Calculated properties

1. Ge5 Se12 Sn1 (#5): r2SCAN computed minimum direct band gap 1.961 eV
2. C4H12F4O2Se2Sn2 (#2), under uniaxial strain of +2.4% in the [100] direction: HSE06+D3 computed minimum direct band gap 5.096 eV
3. BaPbPCl (R3m): WC computed minimum direct band gap 1.413 eV
4. O2 Zr1 (#60): WC computed minimum direct band gap 4.269 eV [lab value: O2 Zr1 (monoclinic, P21/c): smallest direct gap 5.3 eV (electron energy loss spectroscopy)]
5. As2 Ba1 Ca1 Hg1 (#36): PBEsol computed minimum direct band gap 0.218 eV
6. tetragonal CHN (#107): vdW-DF-cx computed minimum direct band gap 6.662 eV
7. Ag1 Al1 S4 Si1 (#82): DD-RSH-CAM computed minimum direct band gap 4.961 eV
8. ordered PbZn3Se2Te1.5S0.5 (#42): HSE06 computed minimum direct band gap 1.738 eV
9. As1 Cs3 Cu1 Rb2 Sb1 (#160): GW (G0W0@HSE06) computed minimum direct band gap 2.216 eV
10. PbMgSSe (R3m), at 6 GPa: r2SCAN (remark: doubtful: the gap is so narrow that the bands may be crossed or inverted) computed minimum direct band gap 1.262 eV
11. Ge2 O8 Si1 Ti1 (#47): DD-r²SCANH computed minimum direct band gap 3.612 eV
12. monoclinic Ba2BiTaO6, under uniaxial strain of -4.5% in the [010] direction: PBEsol computed minimum direct band gap 2.121 eV [lab value: Ba2BiTaO6 (R-3): band gap 3.2 eV (film, 40 nm, optical absorption)]